Ca4Zr3TaV8O32 (I-42m)
functional: DFT-r2SCAN
theoretical energy band gap: 0.0 eV

SrB4 (P4/mbm), spin-restricted
functional: r2SCAN+rVV10
theoretical energy band gap: 0.0 eV

inverse spinel dizinc stannate (Imma)
functional: DFT-HSE06
theoretical energy band gap: 2.8 eV

CaSeO4 (I41/a)
functional: DFT-HSE06
theoretical energy band gap: 5.8 eV

Zr2CoP (P2_1/m)
functional: DFT-PBEsol
theoretical energy band gap: 0.0 eV

ErPdSb (F-43m)
functional: DFT-HSE06
remark: 4f levels left out
theoretical energy band gap: 0.4 eV
expt.: band gap 0.28 eV (polycrystal, Arrhenius slope of high-temperature resistivity)

RuAs3O7 (Cmcm)
functional: DFT-HSE06
theoretical energy band gap: 0.0 eV

HfSnTe4 (Cmc2_1)
functional: vdW-DF3-opt2
theoretical energy band gap: 0.1 eV

Ba3Mn2RuO9 (R-3m)
functional: DFT-HSE06
theoretical energy band gap: 1.4 eV

GdDyC4 (Cmmm)
functional: DFT-r2SCAN
remark: 4f levels left out
theoretical energy band gap: 0.0 eV

YGe3 (Cmcm)
functional: r2SCAN+rVV10
theoretical energy band gap: 0.0 eV

In2SnO5 (Pnma)
functional: DFT-HSE06
theoretical energy band gap: 2.6 eV

Mg2HgTe3 (Imm2)
functional: DFT-HSE06
theoretical energy band gap: 2.0 eV

Be2PbSiP4 (I-4)
functional: DFT-HSE06
theoretical energy band gap: 0.6 eV

Lu2ZrO5 (Cmcm)
functional: DFT-HSE06
theoretical energy band gap: 5.8 eV

AgAlTe2 (I-42d)
functional: an optimally tuned hybrid with spin-orbit coupling
theoretical energy band gap: 2.3 eV
expt.: band gap 2.27 eV (chalcopyrite, direct)